compound  space group  system  method  remark  result  measured
RuPt(11-20) surface  No. 187  5.5 Å slab  DFT-LDA  doubtful: it includes the strain energy of another functional's geometry  surface energy per unit area 2.91 J m⁻²  -
TiSi2O6  No. 21  neutral Va_O (next to 2 Si), supercell of 36 atoms  DFT (PBEsol)  -  mean outward displacement of first-shell atoms from the defect site -0.309 angstrom; maximum host-atom displacement Δr_max 0.353 angstrom  -
MgCd2Zn3O6  No. 6  -  MACE-MPA-0 (machine-learned potential)  -  maximum zone-centre phonon frequency ω_max of the modelled cell 523.1 1/cm  -
graphite (C)  No. 194  two-dimensional crystal, 4L  r²SCAN+rVV10  -  E_vac − EF 4.33 eV  C (P63/mmc): work function 4.8 eV (film, 7 layers, Kelvin probe force microscopy in ultra-high vacuum)
Hf4AuZn(100) surface  No. 12  11.4 Å slab  DFT (PBEsol)  -  D(E) averaged from about 0.2 eV below to about 0.2 eV above EF 1.433 states/eV per atom  -
Bi3SbTe6  Pm  sheet, 2 layers  PBE+D3(BJ)  doubtful  ionization potential 4.87 eV  -
NiTe  -  slab model of the (11-20) surface, approximately 8 Å thick  DFT (PBEsol)  -  unit-cell parameter a 5.180 angstrom; lattice parameter b 6.880 angstrom; avg. NN distance rNN 2.507 angstrom; thickness d from the bottommost to the topmost atom 6.044 angstrom  -
NbNi3(100) surface  No. 59  8.4 Å slab  DFT (PBEsol)  -  E_vac − EF 4.83 eV  -
Ti2NbVO8  No. 1  neutral H_i, supercell of 36 atoms  HSEsol  -  calculated maximum gap around the Fermi energy 1.884 eV; calculated gap between the highest occupied and lowest unoccupied levels 0.312 eV; highest spin moment of any atom 1.457 μB  -
ScAl2InN4  No. 65  -  optB88-vdW  -  volume 10.7 A^3/atom  -
BaSi  Cmcm  -  r²SCAN+SOC  doubtful  average band velocity magnitude at EF 2.993 10⁵ m/s  -
TaWCN  No. 25  -  DFT (PBE)  -  D(E) averaged from about 0.4 eV below to about 0.4 eV above EF 0.094 states/eV per atom  -
3C-SiC  F-43m  (110) surface, 4.6 Å film, hydrogen-capped  HSE06@PBE  -  calculated smallest direct gap 3.866 eV  bulk SiC (3C, F-43m): smallest direct gap 5.8 eV (X5v-X1c critical point transition, assigned with band calculation, reflectivity)
HfS2  No. 122  Al_Hf, x_Al = 10%  r2SCAN meta-GGA  -  total spin moment per cell 0.999 μB; highest spin moment of any atom 0.120 μB  -
MoFeP(010) surface  No. 62  7.3 Å slab  DFT (PBE)  doubtful  D(E) averaged from about 0.2 eV below to about 0.2 eV above EF 1.093 states/eV per atom  -
Co4NiAl5  No. 83  neutral Va_Co, 30-site supercell, all Δμ = 0 relative to the elemental phases  DFT (PBE)  -  ΔEf 0.88 eV  -
Zr6MnTe2  No. 189  -  PET-OMat-S (machine-learned potential)  -  volume 21.4 A^3/atom  -
MnP-type PdGe  Pnma  (010) surface, 3.6 Å film  DFT (PBEsol)  -  E_vac − EF 4.81 eV  -
Li2CoNiO4  No. 74  Si_Co, site fraction 1/4  DFT (PBEsol)  -  D(E) averaged from about 0.4 eV below to about 0.4 eV above EF 0.248 states/eV per atom; spin polarization near EF 76.81 %; total spin moment per cell 5.002 μB; highest spin moment of any atom 0.977 μB  -
Rb2PbSnCl6  No. 83  -  DFT (PBEsol)  -  ρ_calc 3.629 g cm⁻³; avg. NN distance rNN 2.907 angstrom; unit-cell parameter a 7.608 angstrom; lattice constant c 5.609 angstrom; mean bond length at the Rb site for 8-fold coordination 3.589 angstrom  -
SnSiO4  No. 65  neutral Va_Si, supercell of 24 atoms  HSE06 hybrid DFT  -  calculated maximum gap around the Fermi energy 2.887 eV; calculated gap between the highest occupied and lowest unoccupied levels 0.000 eV; total spin moment per cell 3.999 μB; highest spin moment of any atom 0.550 μB  -
HfGeO4  Cmmm  (100) surface, 9.8 Å film  revTPSS  doubtful: it includes the strain energy of another functional's geometry  surface energy per unit area 1.07 J m⁻²  -
Ge  Ia-3  (110) surface, 9.7 Å film, hydrogen-capped  DFT (PBE)  doubtful: it includes the strain energy of another functional's geometry  surface energy referenced to the bulk and molecular H2 0.446 J m⁻²  -
AlBAs2  No. 160  -  SevenNet-l3i5 (machine-learned potential)  -  volume 18.9 A^3/atom  -